Calculated properties

[r2SCAN meta-GGA] Bi3Sc9N8 (P-3m1): theoretical density = 6.36 g/cm^3, decomposition energy ΔEd (compound minus competing phases) = 67 meV atom⁻¹, cohesive energy = 5.83 eV per atom, total DOS at the Fermi energy = 0.19 per eV per atom
[r2SCAN meta-GGA] rhombohedral Fe4Co3Ru (R-3m): theoretical density = 8.71 g/cm^3, cohesive energy = 5.04 eV per atom, total DOS at the Fermi energy = 0.249 per eV per atom
[r2SCAN meta-GGA] orthorhombic SrHgTe2 (Pnnm): shear modulus = 10 GPa, elastic modulus (E) = 25 GPa
[r²SCAN+rVV10] hexagonal CsTi3GaSb4 (P6/mmm): theoretical density = 5.44 g/cm^3, decomposition energy ΔEd (compound minus competing phases) = 154 meV atom⁻¹, cohesive energy = 3.72 eV per atom, total DOS at the Fermi energy = 0.28 per eV per atom
[r2SCAN meta-GGA] triclinic AcBi12Sc11O36 (P1) (remark: with spin-orbit coupling): decomposition energy ΔEd (compound minus competing phases) = 41 meV atom⁻¹
[r2SCAN meta-GGA] monoclinic Fe2GeAs (100) surface (P21/c): workfunction = 5.0 eV
[DFT-LDA] cubic YScPd2 (Fm-3m): V/N = 19 Å3/atom
[r2SCAN meta-GGA] YNi4Sn (F-43m), (111) surface, no spin: γ_surf = 1.6 J/m²
[r²SCAN+rVV10] triclinic Li2V7Si4S16 (P1) (remark: the magnetic order is undecided): net spin moment = 0.1 μB per atom
[HSE06 hybrid DFT] Ba3SnO4 (Pmn21): theoretical minimum vertical gap between the valence and conduction bands = 3.60 eV, theoretical E_gap with SO coupling = 2.90 eV, theoretical density = 6.11 g/cm^3, decomposition energy ΔEd (compound minus competing phases) = 75 meV atom⁻¹
[r2SCAN meta-GGA] tetragonal HgZn2BeTe4 (P-42m): V/N = 29 Å3/atom
[r²SCAN+rVV10] hexagonal Ga2AlS4 (P63/mmc), non-spin-polarized: V/N = 20 Å3/atom
[r2SCAN meta-GGA] La18OTe35 (Pm), (001) surface (remark: on the OTe8 side of (001), N next to La, H to La and O): r2SCAN E_act for NH3_ads dissociation = 0.55 eV, ETS(NH3 dissociation, r²SCAN) = -0.56 eV
[r2SCAN meta-GGA] monoclinic Na2HfMoO6 (P21/c): ε_elec from r2SCAN = 5.45
[r²SCAN+rVV10, without spin-orbit coupling, averaged at 300 K, over all directions] rhombohedral NaAcS2 (R-3m): mean hole effective mass mh* = 1.72 m_e
[r2SCAN meta-GGA] orthorhombic NaMoO3 (130) surface (Cmcm): γ_surf = 0.8 J/m²
[r2SCAN meta-GGA] Ti6O2N (P-31m): V/N = 12 Å3/atom
[r2SCAN meta-GGA] orthorhombic BeAl2SnN4 (Pmc21): shear modulus = 116 GPa, elastic modulus (E) = 288 GPa
[the study of doping limits (r²SCAN+rVV10, against HSE06's band edges)] Bi2Se3 (R-3m): CBM energy minus n-type Fermi-level pinning energy = -0.26 eV, p-type dopability limit above the valence band edge = -0.06 eV
[r2SCAN meta-GGA] monoclinic Co2Zn (P21/m): highest magnetic moment on any atom = 1.87 μ_B, spontaneous magnetization = 1.14 T, magnitude of the spin polarisation P at the Fermi energy = 56 %, E(lowest non-FM order) − E(FM) = 51.2 meV per magnetic atom
[r²SCAN+rVV10] trigonal HgAs2O6 (P-31m): V/N = 11 Å3/atom; vs measured: volume = 11.28 Å³/atom (293 K, diffraction)
[r2SCAN meta-GGA] orthorhombic MnB2 (manganese diboride) (Pnma), (210) facet: workfunction = 4.1 eV; vs measured: MnB2 (P6/mmm): work function = 4.14 eV (thermionic emission)
[r2SCAN meta-GGA] orthorhombic InGaS2 (Pmn21): V/N = 23 Å3/atom
[r²SCAN+rVV10] monoclinic Mn3In2Cl8 (C2/m): theoretical density = 3.42 g/cm^3, decomposition energy ΔEd (compound minus competing phases) = 28 meV atom⁻¹, cohesive energy = 3.46 eV per atom